Computed values

- CuKLi4O2Se in P4/mmm: vdW-DF3-opt1 electron band mass 0.85 m_e
- strontium orthogermanate in Fddd: rigid-ion Morse (force field) V/N 17 Å^3/atom
- strontium zinc oxysulfide in P6_3mc: r2SCAN hole conductivity effective mass (directional harmonic mean) 0.625 m_e
- AgO4VZn in I-4: PBEsol ΔE_f -1.6 eV/atom
- ordered Au4Sn0.5Si0.5 in P-42m: HSE06 DOS near E_F (about ±0.4 eV) 0.119 states/eV per atom, highest Gamma-point phonon wavenumber of the calculated cell 321.2 1/cm
- HfSbY in P4/nmm: r2SCAN ρλ along the c-axis 42.38 10⁻¹⁶ Ω m²
- OPdRb2Se in Imm2: PBEsol (remark: doubtful: differences from other cells or methods may come from unequal k-meshes, smearings or other settings) static dielectric constant 10
- AlAu2Pt in I-4m2: HSE06 V/N 16 Å^3/atom
- Ga2Pt2SrY in P-3m1: MACE-MPA-0 (machine-learned potential) (remark: without LO-TO splitting) highest Γ-point phonon frequency 180 1/cm
- ordered BaSe0.75Te0.25 in I4/mmm, -0.5% [110] uniaxial strain: r2SCAN V/N 39 Å^3/atom
- Cs3AgTe in P63/m: WC (remark: doubtful) DOS near E_F (about ±0.2 eV) 0.321 states/eV per atom
- C2Mo4SiZn in P-6m2, fixed Mo4ZnGaC2 cell: r2SCAN avg. NN distance r_NN 2.269 Å, mean distance between the silicon site and the 12 closest atoms 2.824 Å
- scheelite zirconium germanate, at a pressure of 5 GPa: PBEsol (remark: without LO-TO splitting) highest Γ-point phonon frequency 784 1/cm [lab value: ZrGeO4 (I41/a) at ambient pressure: highest zone-centre phonon 802 cm⁻¹ (powder, Raman spectroscopy)]
- GaIn2N6Sc3 in P3m1: PBEsol bulk modulus B 144 GPa
- AgAsBi2S2 in I-4m2, at a pressure of 1 GPa: MACE-MPA-0 (machine-learned potential) V/N 27 Å^3/atom
- barium platinate in Cmcm: r2SCAN V/N 14 Å^3/atom